First-principles data

Formula; Space group; System; measured; Functional; Cell volume per atom [Å³/atom]
Nb2AsP; Imm2, orthorhombic; -1% biaxial strain in the (100) plane; -; PBEsol; 16
platinum cobalt silicide (PtCoSi); P6_3/mmc, hexagonal; -; -; SevenNet-l3i5 (machine-learned potential); 13
Ti-Ag compound Ti2Ag; I4/mmm, tetragonal; -; -; SevenNet-0 (machine-learned potential); 18
cesium lithium indium iodide (Cs2LiInI6); P4/mmm, tetragonal; -; -; CHGNet 0.3.0 (machine-learned potential); 46
In6NI3; Fm-3m, cubic; -; -; PET-MAD-S 1.6 (machine-learned potential); 38
barium zirconium titanium oxide (Ba2ZrTiO6); Pmm2, orthorhombic; at 9 GPa; -; r2SCAN+D3(BJ)-ATM; 13
scandium indium nitride (Sc4In3N7); R-3m, rhombohedral; R-3m order with 14% unlike pairs; -; WC; 12
Pt3TiS4Se4; P2/m, monoclinic; -; -; rVV10; 21
Mg2ScSe3F; P-6m2, hexagonal; -; -; CHGNet 0.3.0 (machine-learned potential); 19
barium zirconium lead oxide (Ba2ZrPbO6); P4/mmm, tetragonal; at 8 GPa; -; PET-OMAD-S (machine-learned potential); 14
BiScO3 (bismuth scandate); R3c, rhombohedral; at 5 GPa; BiScO3 (C2) at ambient pressure: volume = 13.73 Å³/atom (diffraction); CHGNet 0.3.0 (machine-learned potential); 13
Fe-Co compound Fe4Co; Fmmm, orthorhombic; -; -; MEAM (force field); 12